Compound	Space group	Case	Functional	Remark	Highest optical phonon frequency at Γ [cm-1]	observed
MgBe2N2	P-3m1	-0.5% uniaxial strain along [0001]	PBEsol	without LO-TO splitting	794	-
LiI	Fm-3m	-	PBEsol	without LO-TO splitting	161	LiI (Fm-3m): highest zone-centre phonon 144 cm⁻¹ (film, far-infrared transmission)
cubic ReO3	Pm-3m	-	PBEsol	without LO-TO splitting	716	-
AlBP2	R3m	uniaxial strain ε = +0.8% along [0001]	PBEsol	without LO-TO splitting	698	-
L12 YPt3	-	-	PET-OMAD-S (machine-learned potential)	without LO-TO splitting	200	-
SrSi2	R-3m	-	PBEsol	without LO-TO splitting	402	-
antifluorite Na2O	-	uniaxial strain ε = -1% along [001]	PBEsol	without LO-TO splitting	286	-
PbGaSiH	P3m1	-	PBE	without LO-TO splitting	1162	-
GaAl2P2Sb	P3m1	-	LDA	without LO-TO splitting	421	-
CoAgAl2	Fm-3m	-	EAM (force field)	without LO-TO splitting	218	-
rock-salt YS	Fm-3m	-	r2SCAN	without LO-TO splitting	291	-
BAl2P2As	I-4m2	-	PBEsol	without LO-TO splitting	629	-
hexagonal WC	-	+1.5% (10-10) biaxial strain	CHGNet 0.3.0 (machine-learned potential)	without LO-TO splitting	401	-
β-Sn	-	3 GPa	GFN1-xTB (tight binding)	without LO-TO splitting	217	Sn (beta-Sn, body-centred tetragonal, I41/amd) at ambient pressure: highest zone-centre phonon 125.1 cm⁻¹ (300 K, Raman scattering)
Sr2GaTaO6	I4/m	-	PBEsol	without LO-TO splitting	840	-
Al3P2As	I-4m2	-	GFN1-xTB (tight binding)	without LO-TO splitting	406	-